Simulation summary

xenotime-type scandium arsenate was studied in DFT-HSE06, where its computed direct band gap equals 6.00 eV. Within r2SCAN+rVV10, GaSr2GeP in P21/m is found to have a volume per atom of 28.1 Å^3/atom. rock-salt thorium monosulfide was studied in DFT-r2SCAN, where its phonon-limited resistivity at room temperature along the most conductive direction (r2SCAN) equals 11.41 μΩ·cm, its maximum-to-minimum directional resistivity ratio from the r²SCAN functional equals 1, its ρph(77 K) from Ziman's formula with r2SCAN equals 2.26 μΩ·cm, its phonon-limited (1/ρ)(dρ/dT) at room temperature from r2SCAN equals 0.35 % per K, its Drude scattering time τ at room temperature equals 12.6 fs and its r2SCAN plasma frequency equals 5.83 eV. Within DFT-r2SCAN, Lu2S in P-3m1 is found to have a formation enthalpy of -1.38 eV/atom. Within DFT-HSE06, KLiCd3O4 in Cm is found to have a computed electronic band gap of 2.05 eV. Hg2Ge2O5 in C2/m was studied in DFT-HSE06, where its high-frequency relative permittivity equals 3.95, its lowest zone-centre optical mode frequency equals 35 cm-1 and its maximum phonon frequency ω_max at Γ (with NAC) equals 953 cm-1. Within DFT-r2SCAN, HgY2O2 in I4/mmm is found to have a ρ of 7.37 g/cc, an E_compound − E_competing phases of 30 meV per atom, an E_coh per atom of 5.61 eV/atom and a density of states at the Fermi level of 0.21 per eV per atom. Within isotropic Eliashberg theory in r2SCAN, NaPtH3 in Pm-3m is found to have an isotropic Migdal–Eliashberg critical temperature of 0.0 K. osmium diboride (OsB2) in P63/mmc was studied in HSE06+D3, where its formation enthalpy equals -0.26 eV/atom. Within PBEsol with the coupling to phonons, RhRuAs2 in Pmn21 is found to have a Sommerfeld constant γ of 3.59 mJ/(mol K²). CdCs2H4 in I4/mmm was studied in DFT-HSE06, where its computed electronic band gap equals 2.69 eV. Li2BiInS4 in Imma was studied in r2SCAN, of the electrons alone, at long wavelengths, where its index of refraction equals 2.717 and its refractive index anisotropy (Δn) equals 0.122. GaSe in P-6m2 was studied in r2SCAN+rVV10, averaged at 300 K, where its mean hole effective mass mh* equals 0.37 m_e. As measured, it has a hole mass of 1.1 m_e (epsilon (AB stacking), in the basal plane, 85 K, ARPES). Within r2SCAN+rVV10, TaThN3 in Pm-3m is found to have a formation enthalpy of -1.56 eV/atom. plutonium hexaboride (PuB6) in Pm-3m was studied in DFT-r2SCAN, where its solar absorptance of a flat surface equals 59 %, its plasmonic quality factor −ε1/ε2 at 555 nm equals 0.00, its power reflection coefficient at 555 nm equals 31 %, its light transmittance τv of a layer of thickness 10 nm under daylight illumination equals 48 %, its polarised reflectance contrast ΔR at 555 nm equals 4 points and its middle principal plasma frequency normalised by the highest equals 1. Within DFT-r2SCAN, PdBa2Ge3 in P6/mmm is found to have a mean absorption cross section per unit volume of a small sphere in water at wavelengths from 700 to 1350 nm of 7.1 μm² per μm³ and a mean absorption cross section per unit volume of a small sphere in water at wavelengths from 400 to 700 nm of 15.2 μm² per μm³.